First-principles data

formula  space group  system  functional  remark  highest-frequency Γ mode without LO–TO splitting [cm⁻¹]  experimental value
In2Ga3AlP6  P3m1, #156  -  DFT (PBEsol)  without LO-TO splitting  443  -
MgCu5O6  Cm, #8  -  MACE-MPA-0 (machine-learned potential)  without LO-TO splitting  526  -
B2 ScCd  Pm-3m, #221  -  DFT (PBEsol)  without LO-TO splitting  177  -
Sc3Ru2  P6_3/m, #176  -  PET-MAD-S 1.6 (machine-learned potential)  without LO-TO splitting  370  -
SnZnSSe  R3m  -  DFT (PBEsol)  without LO-TO splitting  318  -
SiSn  Fmmm, #69  -  AM05  without LO-TO splitting  417  -
Zn2SeTe  P3m1, #156  +1.5% shear strain between [1-100] and [0001]  MACE-MPA-0 (machine-learned potential)  without LO-TO splitting  190  -
Fe2Co5  I4/mmm, #139  -  PET-OMat-S (machine-learned potential)  without LO-TO splitting  285  -
wurtzite CuI  P63mc  -  PET-OMAD-S (machine-learned potential)  without LO-TO splitting  156  CuI (F-43m): highest zone-centre phonon 133 cm⁻¹ (single crystal, 80 K, Raman)
GaAl3P4  Cm  -  DFT (PBEsol)  without LO-TO splitting  436  -
InGaPSb  R3m  +1.5% biaxial strain in the (0001) plane, other dimensions held  DFT (PBEsol)  without LO-TO splitting  322  -
CdCo2O3  P3m1, #156  -  PET-OMat-S (machine-learned potential)  not the ground state; without LO-TO splitting  549  -
BaSrTi2O6  Cm  +1% biaxial strain in the (001) plane  DFT (PBEsol)  without LO-TO splitting  725  -
CsCaBr2I  Pmma, #51  -  MACE-MPA-0 (machine-learned potential)  without LO-TO splitting  183  -
Ni2GeSi  Pmn2_1, #31  -  SevenNet-l3i5 (machine-learned potential)  without LO-TO splitting  350  -
La2TaPO8  Cm, #8  -  MACE-MPA-0 (machine-learned potential)  without LO-TO splitting  827  -